First-principles data

Calculations on Cd3Zn3SeOTe4 (Cm, no. 8) with LDA (remark: doubtful: it includes the strain energy of another functional's geometry) yield a formation energy of -0.41 eV/atom. Calculations on HgPtCl6 (C2/m, no. 12) (-1.5% uniaxial strain parallel to [001]) with rVV10 yield a volume of 24.8 Å³/atom. Calculations on K3NbS4 (I-43m, no. 217) (in the Tl3NbS4 lattice) with HSE06 yield a computed smallest direct gap of 3.139 eV. With HSE06, we obtain for HfRhCuSi2 (I-4m2, no. 119) a density of states within about 0.2 eV of the Fermi level of 0.316 states/eV per atom. With PET-OMat-S (machine-learned potential), we obtain for YNi4Ga (Cmmm, no. 65) a bulk modulus of 141 GPa. With SevenNet-0 (machine-learned potential), we obtain for Tl2HgSiSe4 (I-42m, no. 121) (+2.4% shear, axes [110] and [001]) (remark: without LO-TO splitting) a highest zone-center phonon of 350 cm-1. With PET-OMat-S (machine-learned potential), we obtain for Mg3BN3 (P4/mmm) a bulk modulus of 111 GPa. Calculations on CaMgTi4O8 (Amm2) with LDA yield a density of states within about 0.4 eV of the Fermi level of 0.431 states/eV per atom. Calculations on V2SiMoC4 (P3m1) with PBEsol yield a density of states within about 0.2 eV of the Fermi level of 0.524 states/eV per atom, a shear modulus (Hill average) of 59.38 GPa, a Young's modulus (Hill average) of 163.3 GPa, an elastic constant C11 of 302.7 GPa, an elastic constant C12 of 142.3 GPa and an elastic constant C13 of 185.7 GPa. With HSE06, we obtain for alpha-WO3 (P4/nmm, no. 129) (+4.5% shear, axes [001] and [110]) a lowest optical phonon at the zone centre (negative if imaginary) of -191.6 cm⁻¹. Calculations on PbSn4SeTe4 (I4mm, no. 107) with r2SCAN yield a lattice constant a of 4.493 Å, a lattice constant c of 32.05 Å, a density of 6.527 g/cm³ and a mean distance to the nearest neighbour of 2.984 Å. Calculations on MgSn2S2Se (Immm, no. 71) with HSE06 yield a computed band gap of 0.45 eV. With r2SCAN+rVV10, we obtain for BaAs2 (C2/c, no. 15) (remark: doubtful: it includes the strain energy of another functional's geometry) a formation energy of -0.93 eV/atom. With SevenNet-l3i5+D3(BJ) (machine-learned potential), we obtain for GdFClI (R3m, no. 160) a bulk modulus of 23 GPa. Calculations on V2AlC MAX phase (+4.5% uniaxial strain parallel to [1-100]) with PET-MAD-S 1.6 (machine-learned potential) (remark: without LO-TO splitting) yield a highest zone-center phonon of 698 cm-1. In experiments on unstrained LiZnP (F-43m), the band gap is 2.04 eV (optical measurement at room temperature). With r2SCAN, we obtain for LiZnP (F-43m) (-3% biaxial strain in the (111) plane) a computed band gap of 1.38 eV. With PET-OMat-S (machine-learned potential), we obtain for TiV (Imma, no. 74) a formation energy of 0.04 eV/atom. With r2SCAN, we obtain for PdCuIn4 (I422) a Drude plasma energy (mean over directions) of 7.537 eV, a Drude plasma energy (in the basal plane) of 7.662 eV, a Drude plasma energy (along c) of 7.279 eV, a resistivity times mean free path, ρλ (mean over directions) of 9.741 10⁻¹⁶ Ω m², a resistivity times mean free path, ρλ (in the basal plane) of 9.653 10⁻¹⁶ Ω m² and a resistivity times mean free path, ρλ (along c) of 9.921 10⁻¹⁶ Ω m². With HSE06, we obtain for chalcostibite CuSbS2 (Pnma, no. 62) (+1.2% uniaxial strain parallel to [100]) a lowest optical phonon at the zone centre (negative if imaginary) of 34.76 cm⁻¹. As measured, unstrained CuInS2 (I-42d) has a band gap of 1.5 eV (optical absorption and thermoreflectance). With HISS, we obtain for CuAu-type CuInS2 (under biaxial strain of +1% in the (001) plane, other dimensions fixed) a computed band gap of 1.75 eV. Calculations on Au2Se (P-3m1) with HSE06 yield a density of states within about 0.2 eV of the Fermi level of 0.438 states/eV per atom and a mean Fermi velocity of 9.211 10⁵ m/s. With r2SCAN+D4, we obtain for LiAg2La3O6 (C2/m, no. 12) an electron effective mass of 0.88 m_e. With PBEsol, we obtain for KTaO3 (Pm-3m) (+3.6% shear strain between [001] and [110]) an energy relative to the unstrained cell of 5.105 meV/atom and a shear stress of 3.591 GPa. With rVV10, we obtain for TiSn3Te4S4 (P2/m) a density of 5.219 g/cm³, a mean distance to the nearest neighbour of 2.708 Å, a lattice constant a of 6.357 Å, a lattice constant b of 3.708 Å, a lattice constant c of 14.08 Å and a β of the conventional cell of 91.87 °.